lead titanium oxide PbTi₂O₅ [Pmmn, No. 59]
functional: G0W0 with spin-orbit coupling
computed electronic band gap: 4.37 eV

tin sulfide Sn₃S₄ [R3̄m, No. 166]
functional: r2SCAN+rVV10
computed electronic band gap: 0.00 eV

indium titanium oxide In₂Ti₂O₇ [Fd3̄m, No. 227]
functional: DFT-r2SCAN
computed electronic band gap: 1.06 eV

BaSnF4 [P4/nmm]
functional: DFT-HSE06
computed electronic band gap: 4.42 eV

lanthanum vanadium nitride LaV₄₇N₂₄ [Cm, No. 8]
functional: DFT-r2SCAN
computed electronic band gap: 0.00 eV

Ga3O3(AsO4) [R3m]
functional: r2SCANh
computed electronic band gap: 4.47 eV

SnHgCu₂Te₂Se₂ [C2, No. 5]
functional: DFT-HSE06
computed electronic band gap: 0.33 eV

Ba2Cu2HfS5 [C2/m]
functional: DFT-HSE06
computed electronic band gap: 1.14 eV

α-Ta₂SrO₆
functional: DFT-HSE06
computed electronic band gap: 4.86 eV
experiment: band gap = 4.4 eV (powder, diffuse-reflection absorption spectroscopy)

HoAuTeS [P3m1]
functional: DFT-HSE06
remark: 4f levels left out
computed electronic band gap: 1.63 eV

orthorhombic InS [Pnnm, No. 58]
functional: HSEsol
computed electronic band gap: 2.04 eV
experiment: band gap = 2.07 eV (β, orthorhombic, indirect)

intermetallic Ni₂Ir [Immm, No. 71]
functional: DFT-r2SCAN
computed electronic band gap: 0.00 eV

Na₂Se₂O₇ [P1̄, No. 2]
functional: DFT-HSE06
computed electronic band gap: 5.13 eV

Na₆Si₂Se₇ [C2/c, No. 15]
functional: DFT-r2SCAN
computed electronic band gap: 2.85 eV

LiGe₂N₃ [Cmc2₁, No. 36]
functional: DFT-HSE06
computed electronic band gap: 4.43 eV
experiment: band gap = 4.16 eV

GaCd₂AgSe₂S₂ [Cm, No. 8]
functional: DFT-HSE06
computed electronic band gap: 0.98 eV